First-principles data

Within PET-MAD-S 1.6 (machine-learned potential), NbPt (Amm2) is found to have a lowest optical phonon at the zone centre (negative if imaginary) of 81.47 cm⁻¹. Experiment gives CO2 (alpha-CO2 (cubic), Pa-3) a highest zone-centre phonon of 2344 cm⁻¹ (film, 65 K, infrared transmission spectroscopy). CO₂ (C222₁) was studied in r2SCAN (remark: without LO-TO splitting), where its highest zone-center phonon equals 1255 cm-1. Within PBEsol, ZrRuAuZn (Pmmm) is found to have a density of states within about 0.2 eV of the Fermi level of 0.530 states/eV per atom, a mean Fermi velocity of 4.367 10⁵ m/s, a shear modulus (Hill average) of 54.03 GPa, a Young's modulus (Hill average) of 147.2 GPa, a Drude plasma energy (mean over directions) of 4.502 eV and a resistivity times mean free path, ρλ (mean over directions) of 12.14 10⁻¹⁶ Ω m². WRu (R3) was studied in LAK, where its density of states within about 0.2 eV of the Fermi level equals 0.824 states/eV per atom. Within PBEsol, ZnSc₄As₄S (R3m) is found to have an electron effective mass of 3.28 m_e. Within PBEsol, TaWMoN₃ (R3) is found to have a lowest optical phonon at the zone centre (negative if imaginary) of 165.8 cm⁻¹, a resistivity from phonons at 300 K (in the basal plane) of 27.48 μΩ cm, a resistivity from phonons at 300 K (along c) of 22.28 μΩ cm, an electron-phonon coupling constant λ of 0.977 and an electrons' mean free path at 300 K of 2.999 nm. Within SevenNet-l3i5 (machine-learned potential), Li₃PS₃ (R3m) is found to have a shear modulus (Hill average) of 7.00 GPa, a Young's modulus (Hill average) of 19.14 GPa, an elastic constant C11 of 38.00 GPa, an elastic constant C12 of 10.13 GPa, an elastic constant C13 of 19.22 GPa and an elastic constant C33 of 47.27 GPa. Within r2SCAN, MgCdSi₂As₄ (I4̄) (-1.2% [110] uniaxial strain) is found to have a volume of 23.5 Å³/atom. Within WC, Au₇Sn (Fm3̄m) is found to have a volume of 18.0 Å³/atom. LaYInAl (F4̄3m) was studied in LDA, where its density of states within about 0.2 eV of the Fermi level equals 0.460 states/eV per atom and its mean Fermi velocity equals 4.493 10⁵ m/s. Within MS-B86bl, Ag4SrAs2 (R-3m) is found to have a formation energy of -0.34 eV/atom. Ba2HFI2 (P-4m2) was studied in vdW-DF2, where its hole mass (harmonic mean over directions) equals 1.825 m_e, its shear modulus (Hill average) equals 13.78 GPa, its Young's modulus (Hill average) equals 35.17 GPa, its elastic constant C11 equals 50.99 GPa and its elastic constant C12 equals 20.41 GPa. MgZn₂O₃ (I4̄m2) (at 10 gigapascals) was studied in r2SCAN, where its change in volume equals -5.997 %. MoNi2Cu (P4/mmm) was studied in r2SCAN, where its resistivity from phonons at 300 K (in the basal plane) equals 11.71 μΩ cm, its resistivity from phonons at 300 K (along c) equals 10.12 μΩ cm, its electron-phonon coupling constant λ equals 0.364 and its electrons' mean free path at 300 K equals 9.733 nm. Pb₅S₂Se₂Te (R3m) was studied in AM05 (remark: doubtful), where its electron effective mass equals 0.13 m_e. BiSeI (C2/m) was studied in rev-vdW-DF2, where its bulk modulus equals 21 GPa. Within r2SCAN, Zn3PdAg (C2/c) (on the lattice of Ni3PdAg) is found to have a mean distance to the nearest neighbour of 2.556 Å and a mean distance from the Zn site to its 12 nearest neighbours of 2.633 Å. K₃AuI₂ (I4/mmm) was studied in r²SCAN+D3(BJ), where its hole mass (harmonic mean over directions) equals 8.321 m_e. GdScO₃ (Pnma) was studied in PBEsol, where its lowest optical phonon at the zone centre (negative if imaginary) equals 80.85 cm⁻¹. LiZnNO₄ (I4̄) was studied in PBEsol, where its lowest optical phonon at the zone centre (negative if imaginary) equals 137.4 cm⁻¹, its mean electronic relative permittivity equals 2.948, its long-wavelength refractive index (mean over directions) equals 1.717 and its birefringence (extraordinary less ordinary index) equals -0.002. ZrCu₂Ni₂Ga (Imm2) (under biaxial strain of +0.5% in the (001) plane) was studied in PET-OMat-S (machine-learned potential), where its energy relative to the unstrained cell equals 0.378 meV/atom and its mean in-plane stress, positive in tension equals 0.857 GPa. Within AM05, BaZn₂Al (R3̄m) is found to have a volume of 24.4 Å³/atom. Within HSE06, ordered GaP₀.₅As₀.₅ (P3m1) is found to have a volume of 21.6 Å³/atom. When InSb (F-43m) is measured, the thermal conductivity is 0.16 W/(cm K) (300 K, lattice part, n-type). zinc blende InSb was studied in PBEsol, where its mean lattice thermal conductivity at 300 K equals 13.46 W/(m K) and its mean lattice thermal conductivity at 300 K with a single isotope of each element equals 13.54 W/(m K).